| Formula | Theory | Volume [Å³ per atom] | expt. |
|---|---|---|---|
| B2 ScAg | PBEsol | 19.4 | volume = 19.86 Å³/atom (diffraction) |